crystal	space group	case	method	volume [Å³/atom]	experiment
ordered Mg0.5Zn0.5O	P3m1	P3m1 order with 17% unlike pairs	r²SCAN	11.8	-
NaEuZn2	P4/mmm	-	PET-OMat-S (machine-learned potential)	25.4	-
delta-AuSn	P63/mmc	-	MACE-MPA-0 (machine-learned potential)	23.8	volume = 22.35 Å³/atom (diffraction)
Zn3Sb2	Pn-3m	-	PET-OMat-S (machine-learned potential)	26.3	-
AlGa2Sb3	I-4m2	-	PBE	30.0	-
AlBaGeH	P3m1	-	r²SCAN	21.7	volume = 21.32 Å³/atom (300 K, diffraction)
NbZr2Ta3N3	Cm	+0.5% biaxial strain in the (001) plane	PET-OMat-S (machine-learned potential)	14.3	-
AlScY2O6	I4/m	-	MACE-MPA-0 (machine-learned potential)	11.5	-
Ca	Fm-3m	at 8 GPa	WC	30.3	-
ordered W0.75Mo0.25O3	P4mm	-	PBEsol	13.9	-
beta-quartz SiO2	-	-2% biaxial strain in the (0001) plane	PBE	13.8	unstrained SiO2 (P6222): volume = 13.23 Å³/atom (diffraction)
AlInAsSb	Pmm2	-	PBEsol	28.5	-
Mo3Ti3C4Si2	P3m1	-	SevenNet-l3i5 (machine-learned potential)	12.1	-
InCo2Sb	P21	-	MACE-MPA-0 (machine-learned potential)	15.8	-
NbTa2TiO8	Pmmm	-	PBE	11.8	-
AuGaCl4	C2/m	at 3 GPa	CHGNet 0.3.0+D3(BJ) (machine-learned potential)	20.9	-
Cd3BeS2Se2	P3m1	-	revPBE	25.3	-
MnPtRb3O4	Cmcm	-	PBE+U	20.3	-
Mg5S4Se	I-4m2	-	LAK	23.4	-
Cu11Ag3Co2	P3m1	-	EAM (force field)	13.0	-
AgNaClBr	R3m	-	PBEsol	22.7	-
SnAuAg2	F-43m	-	MACE-MPA-0 (machine-learned potential)	19.5	-
WSTe	P-6m2	+2.4% uniaxial strain along [11-20]	PBE+D3(BJ)	20.8	-
BiNaO2	P4mm	-	MACE-MPA-0 (machine-learned potential)	16.6	BiNaO2 (C2/c): volume = 15.60 Å³/atom (diffraction)
ordered Sn0.5Si0.5O2	Cmmm	-	CHGNet 0.3.0 (machine-learned potential)	10.2	-
GaInSc4N6	Pm	-	PBEsol	11.1	-
ordered Sn0.25Si0.75O2	C2/m	-	vdW-DF-C09	9.0	-
rock-salt BaSe	Fm-3m	at 1 GPa	AM05	35.0	BaSe (Fm-3m) at ambient pressure: volume = 35.94 Å³/atom (diffraction)
vacancy-ordered double perovskite Cs2MoCl6	Fm-3m	-	PBE	32.6	volume = 29.58 Å³/atom (293 K, diffraction)
ordered Hf0.75Zr0.25O2	Pmmm	-	PBEsol	10.6	-
VZr2HfSe8	P3m1	-	rev-vdW-DF2	23.7	-
Zr2Hf2C3N	R-3m	-2.4% biaxial strain in the (0001) plane	SevenNet-l3i5 (machine-learned potential)	12.3	-